First-principles data

| Formula | Space group | Case | Theory | Remark | Result | measured |
|---|---|---|---|---|---|---|
| Ti2CoNiSi2 | Amm2 | +1.5% biaxial strain in the (010) plane | PBEsol | - | volume 12.9 Å³/atom | - |
| La2RuAlO6 | P4/mmm | - | PBE | doubtful | largest spin moment on one atom 0.515 μB | - |
| MnFe4Pt2Ni3 | Pm | -0.5% uniaxial strain parallel to [010] | PBE | - | net moment 1.70 μB/atom | - |
| TiTaW2Mo4 | P4/mmm | +0.75% biaxial strain in the (001) plane | PBEsol | - | strain normal to the (001) plane -0.535 % | - |
| barium nitridoborate | P2_12_12_1 | +2.4% biaxial strain parallel to (001), zero out-of-plane strain | PBEsol | doubtful | hole mass (harmonic mean over directions) 4.415 m_e; energy relative to the unstrained cell 8.667 meV/atom | - |
| GaGe2SbTe5 | P3m1 | - | LDA | - | energy of formation -0.11 eV/atom | - |
| Sc4TiN4P | Cm | biaxially strained by -3% in the (100) plane | MACE-MPA-0 (machine-learned potential) | - | volume 11.8 Å³/atom | - |
| B2NP | P3m1 | - | PBEsol | - | bulk modulus 223 GPa | - |
| SnGeO4 | Cmmm | - | r2SCAN | doubtful: it includes the strain energy of another functional's geometry | energy of formation -1.82 eV/atom | - |
| β-LiPb | Pm-3m | -3.6% uniaxial strain along [110] | PET-MAD-S 1.6 (machine-learned potential) | - | energy relative to the unstrained cell 2.764 meV/atom; uniaxial stress, positive in tension -1.092 GPa | - |
| PbCaZrTiO6 | F-43m | - | PBEsol | - | energy of formation -2.84 eV/atom | - |
| InGaPSb | I-4m2 | - | PBE | - | density 4.973 g/cm³; mean distance to the nearest neighbour 2.566 Å; lattice constant a 8.587 Å; lattice constant c 12.22 Å | - |
| W4SeTe7 | P3m1 | -1% uniaxial strain parallel to [1-100] | revTPSS | doubtful | hole mass (harmonic mean over directions) 1.462 m_e | - |
| mercury(II) sulfide | P6_3mc | - | HSE06 | - | theoretical band gap 0.43 eV | HgS (P3221): band gap = 2.0 eV |
| In4Ga4SSe7 | P3m1 | - | r2SCAN | doubtful: it includes the strain energy of another functional's geometry | energy of formation -0.67 eV/atom | - |
| GaSb2BBi4 | P3m1 | - | SCAN | - | theoretical band gap 0.00 eV | - |
| SnBiSbTe4 | - | sheet, +3% uniaxial strain in its plane, at right angles to a shortest lattice vector | PBEsol | - | electron affinity 4.59 eV | - |
| SnSi6C | Cm | - | HSE06 | doubtful: the step to a band edge, which was taken from another method's bands, may not hold here | theoretical band gap 0.00 eV | - |
| BaSrF4 | P4/mmm | - | PBE | - | lattice constant a 4.278 Å; lattice constant c 6.107 Å; density 4.471 g/cm³; mean distance to the nearest neighbour 2.595 Å; shortest distance from Ba to its first shell of neighbours 2.680 Å; longest distance from Ba to its first shell of neighbours 2.680 Å | - |
| Ag3Cu2NiSn2 | Pm | - | PET-OMat-S (machine-learned potential) | - | volume 16.8 Å³/atom | - |
| Ti3MoCo2 | Fmm2 | +2% uniaxial strain parallel to [100] | SevenNet-0 (machine-learned potential) | - | energy relative to the unstrained cell 1.631 meV/atom; uniaxial stress, positive in tension 1.830 GPa | - |
| HfGeNb2O8 | Pmm2 | - | r2SCAN+rVV10 | - | energy of formation -2.65 eV/atom | - |
| NbWMo | P3m1 | at 6 GPa | PBE | - | density of states within about 0.2 eV of the Fermi level 0.481 states/eV per atom; mean Fermi velocity 7.998 10⁵ m/s | - |
| CuBiNCl | R3m | - | LDA (VWN) | doubtful: the gap is so narrow that the bands may be inverted | hole mass (harmonic mean over directions) 0.810 m_e | - |
| CdHg4Te5 | I-4m2 | biaxially strained by -0.75% in the (100) plane | PET-OMat-S+D3(BJ) (machine-learned potential) | - | energy relative to the unstrained cell 0.837 meV/atom; mean in-plane stress, positive in tension -0.502 GPa | - |
| GaLuO3 | R3 | - | optB88-vdW | - | theoretical smallest direct gap 2.893 eV | - |
| elemental iron | I4/mmm | biaxially strained by +1.6% in the (001) plane | PBE | - | net moment 0.00 μB/atom | Fe (bct, I4/mmm): saturation moment per atom = 2.2 μB (40 K, 0.8 nm film on MgO(001), Au capped, polarised neutron reflection) |
| beta-carborundum | - | +0.75% uniaxial strain parallel to [110] | PBEsol | - | hole mass (harmonic mean over directions) 0.491 m_e; energy relative to the unstrained cell 0.766 meV/atom; uniaxial stress, positive in tension 3.363 GPa | unstrained SiC (3C, F-43m): hole mass = 0.45 m_e |
| HfTaC2 | P4/mmm | - | PBEsol | - | lowest optical phonon at the zone centre (negative if imaginary) 165.1 cm⁻¹ | - |
| Au2NiAg | F-43m | - | PET-OMat-S (machine-learned potential) | - | lowest optical phonon at the zone centre (negative if imaginary) 105.3 cm⁻¹ | - |
| IrPd2Au3 | C2/m | - | PET-OMAD-S (machine-learned potential) | - | energy of formation 0.11 eV/atom | - |
| Hf2CN | Cm | - | PBE | - | volume 12.1 Å³/atom | - |